According to DFT-r2SCAN, Sb(Ge) (next to 3 Ge and 1 Si) in monoclinic Ge₂Si₃ (C2/m) (1 in every 12 substituted) has a substitutional energy of 1.2 eV.
At the DFT-PBE level, face-centered cubic palladium (111) (d_slab = 17.9 Å) shows a work function Φ of 5.2 eV. When the (111) surface of Pd (Fm-3m) is measured, the work function is 5.55 eV ((111) face).
According to DFT-PBE, layered hexagonal aluminium nitride (101̄0) (d_slab = 5.7 Å) has a calculated minimum direct band gap of 1.806 eV. Experimentally, AlN (F-43m) has a smallest direct gap of 5.93 eV (film, spectroscopic ellipsometry).
According to PET-MAD-S 1.6 (machine-learned potential), Bi substituting for Pb in SnPbS2 (P4/mmm) (1 in 8) has a substitutional energy of 1.1 eV.